DFT results

| Crystal | Symmetry | Case | Method | V/N [A^3/atom] | observed |
|---|---|---|---|---|---|
| antifluorite potassium hexachlorostannate(IV) | - | - | PET-OMAD-S (machine-learned potential) | 27.4 | volume = 27.64 Å³/atom (diffraction) |
| GeScSbS4 | I-4m2, No. 119 | - | GGA-PBEsol | 21.3 | - |
| Mg5ZnO6 | C2/m, No. 12 | - | GGA-PBE | 9.7 | - |
| spinel tricobalt tetrasulfide | - | - | PET-OMat-S (machine-learned potential) | 14.3 | volume = 14.91 Å³/atom (diffraction) |
| Ge | Ia-3 | - | GGA-PBE | 22.0 | Ge (Fd-3m): volume = 22.64 Å³/atom (298 K, diffraction) |
| YScN2 | R-3m, No. 166 | - | PET-MAD-S 1.6 (machine-learned potential) | 13.0 | - |
| lead selenate | C2/c, No. 15 | - | GGA-PBEsol | 15.6 | PbSeO4 (Pnma): volume = 14.37 Å³/atom (diffraction) |
| SrCd2Sb2 | P-3m1 | +1.5% biaxial strain in the (10-10) plane | PET-OMat-S (machine-learned potential) | 32.1 | unstrained SrCd2Sb2 (P-3m1): volume = 30.04 Å³/atom (diffraction) |
| InGa5N4As2 | Cm, No. 8 | +1.5% uniaxial strain along [010] | GGA-PBEsol | 15.3 | - |
| cesium sodium lanthanum chloride | P4/mmm, No. 123 | at 8 GPa | DFT-LDA | 25.7 | - |
| MgZn2O3 | Imm2, No. 44 | +2% uniaxial strain along [010] | GGA-PBE | 12.4 | - |
| SnPb3S4 | Cmmm | - | SevenNet-0 (machine-learned potential) | 26.6 | - |
| Sb2SeTe2 | R3m | -0.8% biaxial strain in the (0001) plane | PBE+D3(BJ) | 29.3 | unstrained Sb2SeTe2 (R-3m): volume = 30.32 Å³/atom (302 K, diffraction) |
| molybdenum mononitride | P63mc, No. 186 | started as wurtzite | GGA-PBEsol | 11.5 | - |
| W2CuAl5 | P4/mmm, No. 123 | - | r²SCAN | 14.5 | - |
| layered LCO | - | - | PBE+U | 8.3 | volume = 8.06 Å³/atom (diffraction) |
| GeBi2Sb2Te7 | P3m1, No. 156 | - | rev-vdW-DF2 | 32.5 | - |
| Hf3TiO8 | C222, No. 21 | - | GGA-PBE | 13.5 | - |
| indium triphosphide | R-3m, No. 166 | - | GGA-PBE | 20.8 | volume = 19.79 Å³/atom (diffraction) |
| Cs2CrV4O13 | Cm, No. 8 | - | PBE+U | 19.8 | - |
| Na2KInF6 | Fm-3m, No. 225 | - | r²SCAN | 18.2 | - |
| GeAs2STe3 | R3m | - | rev-vdW-DF2 | 25.7 | - |
| Mo2PtCo | P3m1, No. 156 | - | GGA-PBEsol | 14.1 | - |
| B6N5Sb | P-62m | - | rev-vdW-DF2 | 10.9 | - |